First-principles data

CaGaTaO5 (No. 15), holes by HSE06 + spin-orbit coupling -> Seebeck coefficient at 600 K and a carrier concentration of 1e+18 cm⁻³ 773 μV K⁻¹, Seebeck coefficient at 600 K and a carrier concentration of 1e+19 cm⁻³ 575 μV K⁻¹, Seebeck coefficient at 600 K and a carrier concentration of 1e+20 cm⁻³ 377 μV K⁻¹, Seebeck coefficient at 600 K and a carrier concentration of 1e+21 cm⁻³ 184 μV K⁻¹
chalcopyrite cadmium silicon phosphide by r2SCAN -> temperature derivative of the conduction band minimum energy at 300 K without thermal expansion -0.18 meV/K, fixed-lattice zero-point renormalisation of the conduction band edge -36 meV, electron–phonon renormalisation of the conduction band minimum at 300 K with fixed lattice parameters -73 meV
MAB phase manganese aluminum boride (No. 65) by r2SCAN -> vib. free energy (50 K) 74 meV per atom, vib. free energy (100 K) 73 meV per atom, vib. free energy (200 K) 67 meV per atom, vib. free energy (298 K) 54 meV per atom, vib. free energy (600 K) -21 meV per atom, vib. free energy (1000 K) -174 meV per atom
LaCuMg2S4 (No. 63) by r2SCAN + spin-orbit coupling -> ratio of a-axis electrical conductivity to relaxation time at 900 K without doping 0.00069 ×10¹⁸ per Ω m s, intrinsic σ/τ along b at 900 K 0.00063 ×10¹⁸ per Ω m s, conductivity-to-relaxation-time ratio (undoped, c direction, 900 K) 0.00046 ×10¹⁸ per Ω m s
Ca2OTe (P4/nmm) by r2SCAN -> highest LO frequency of the IR-active modes 519 cm-1
Rb3ScF6 (Fm-3m) by r2SCAN (remark: has imaginary modes) -> electronic part of the relative permittivity (εel) 2.04, refr. index 1.43, Δn 0.000, optical reflectivity at photon energies below Eg 0.031, electronic part of the polarisability (αel) 12.1 Å³ per formula unit, highest LO frequency of the IR-active modes 557 cm-1
CH8BeF4LiNO (No. 14) by r2SCAN+rVV10 -> V/N 8.2 Å^3/atom; vs lab value: volume = 8.79 Å³/atom (293 K, diffraction)
Y3BiO7 (No. 2), 300 K by r2SCAN -> κL 3.2 W/(m K), isotopically pure κph 3.2 W/(m K), lattice thermal conductivity at a crystallite size of 100 nm 2.3 W/(m K), lattice thermal diffusivity αL 1.3 mm²/s, volumetric specific heat at constant volume 2.41 MJ/(m³ K), heat-capacity-weighted anharmonic phonon linewidth as a percentage of frequency 3.4
GeSi (No. 12) by r2SCAN -> average on-site harmonic force constant for germanium 196 N/m, average on-site harmonic force constant for silicon 209 N/m
SrGeS2 (No. 6) by r2SCAN -> refractive index n for polarisation along θ = 15° from z, φ = 0° from x 2.528, refractive index n for polarisation along θ = 75° from z, φ = 180° from x 2.698, refractive index nb (E ∥ b) 3.177
Li2PdF6 (No. 136), holes by HSE06 + spin-orbit coupling (remark: The holes are so heavy that they may hop rather than move in bands, which the calculation assumes) -> Seebeck coefficient at 600 K and a carrier concentration of 1e+18 cm⁻³ 829 μV K⁻¹, Seebeck coefficient at 600 K and a carrier concentration of 1e+19 cm⁻³ 630 μV K⁻¹, Seebeck coefficient at 600 K and a carrier concentration of 1e+20 cm⁻³ 432 μV K⁻¹, Seebeck coefficient at 600 K and a carrier concentration of 1e+21 cm⁻³ 233 μV K⁻¹
Ba3In2O5Te (No. 123), holes by HSE06 + spin-orbit coupling -> Seebeck coefficient at 300 K and a carrier concentration of 1e+18 cm⁻³ 486 μV K⁻¹, Seebeck coefficient at 300 K and a carrier concentration of 1e+19 cm⁻³ 288 μV K⁻¹, Seebeck coefficient at 300 K and a carrier concentration of 1e+20 cm⁻³ 102 μV K⁻¹, Seebeck coefficient at 300 K and a carrier concentration of 1e+21 cm⁻³ 73 μV K⁻¹
Y5C (No. 166) by r2SCAN -> Y–C nearest-neighbor distance 2.48 angstrom, shortest Y–Y distance 3.40 angstrom
Dy2Cu(SO4)2(TeO3)2 (P-1), at 300 K by r2SCAN -> κL 2.3 W/(m K), isotopically pure κph 2.3 W/(m K), lattice thermal conductivity at a crystallite size of 100 nm 1.8 W/(m K), lattice thermal diffusivity αL 1.0 mm²/s, volumetric specific heat at constant volume 2.21 MJ/(m³ K), heat-capacity-weighted anharmonic phonon linewidth as a percentage of frequency 2.4
Mg2AlTaN4 (Pmn21), holes by HSE06 + spin-orbit coupling -> maximum power factor divided by relaxation time at 300 K 16 ×10¹⁰ W/(m K² s), maximum power factor divided by relaxation time at 600 K 35 ×10¹⁰ W/(m K² s), maximum power factor divided by relaxation time at 900 K 43 ×10¹⁰ W/(m K² s)
LaRhTeO6 (P-31c) by r2SCAN -> strongest IR peak position 467 cm-1, intensity of the strongest infrared line 2603 km/mol, combined IR intensity of all vibrational modes 6078 km/mol, highest LO frequency of the IR-active modes 698 cm-1
thulium antimonide (TmSb) (No. 225), holes by r2SCAN + spin-orbit coupling (remark: The undoped crystal's own electrons and holes change the coefficient by 10 μV/K or more up to 10²¹ per cm³ at 300 K, up to 10²¹ at 600 K and up to 10²¹ at 900 K, and the second set's often at heavier doping and lower temperature too. Those values, of which some even have their sign reversed, hang on the overlap, and on giving electrons and holes the same relaxation time. r2SCAN can close a real gap. In the DFT code and without spin-orbit coupling, HSE06 gives these bands no gap) -> Seebeck coefficient at 600 K and a carrier concentration of 1e+18 cm⁻³ -13 μV K⁻¹, Seebeck coefficient at 600 K and a carrier concentration of 1e+19 cm⁻³ -13 μV K⁻¹, Seebeck coefficient at 600 K and a carrier concentration of 1e+20 cm⁻³ -12 μV K⁻¹, Seebeck coefficient at 600 K and a carrier concentration of 1e+21 cm⁻³ 4 μV K⁻¹
Sr3YRhO6 (No. 167), 300 K by r2SCAN -> κL 6.0 W/(m K), isotopically pure κph 6.0 W/(m K), lattice thermal conductivity at a crystallite size of 100 nm 4.4 W/(m K), lattice thermal diffusivity αL 2.5 mm²/s, volumetric specific heat at constant volume 2.42 MJ/(m³ K), heat-capacity-weighted anharmonic phonon linewidth as a percentage of frequency 1.6
AgInGeTe4 (No. 82) by r2SCAN (remark: signs depend on the cell's orientation) -> frequency-doubling coefficient d14 230 pm/V, frequency-doubling coefficient d31 -129 pm/V
Sr3Bi2Te2S4 (No. 166) by r2SCAN+rVV10 -> largest phonon frequency in the Brillouin zone 287 cm-1, highest zone-centre LO frequency 287 cm-1, mean vibrational frequency 134 cm-1, first-moment Debye temperature 257 K, largest phonon band gap 0 cm-1, vibrational zero-point energy 24.9 meV per atom
PbInBr3 (No. 11) by r2SCAN+rVV10 -> √⟨u²⟩ per Cartesian component for Pb at 298 K 0.165 angstrom, √⟨u²⟩ per Cartesian component for In at 298 K 0.219 angstrom, √⟨u²⟩ per Cartesian component for Br at 298 K 0.188 angstrom
P2S7 (No. 14) by r2SCAN+rVV10 -> ΔHf -0.17 eV atom⁻¹
MgCd2O3 (No. 164) by r2SCAN -> square root of the c-axis mean-square displacement (MSD) of Mg at 298 K 0.074 angstrom, u_rms,⊥c(Mg, 298 K) 0.078 angstrom, square root of the c-axis mean-square displacement (MSD) of Cd at 298 K 0.072 angstrom, u_rms,⊥c(Cd, 298 K) 0.073 angstrom, square root of the c-axis mean-square displacement (MSD) of O at 298 K 0.079 angstrom, u_rms,⊥c(O, 298 K) 0.080 angstrom
A-type yttria (No. 164), holes by r2SCAN + spin-orbit coupling -> Seebeck coefficient at 300 K and a carrier concentration of 1e+18 cm⁻³ 523 μV K⁻¹, Seebeck coefficient at 300 K and a carrier concentration of 1e+19 cm⁻³ 328 μV K⁻¹, Seebeck coefficient at 300 K and a carrier concentration of 1e+20 cm⁻³ 162 μV K⁻¹, Seebeck coefficient at 300 K and a carrier concentration of 1e+21 cm⁻³ 95 μV K⁻¹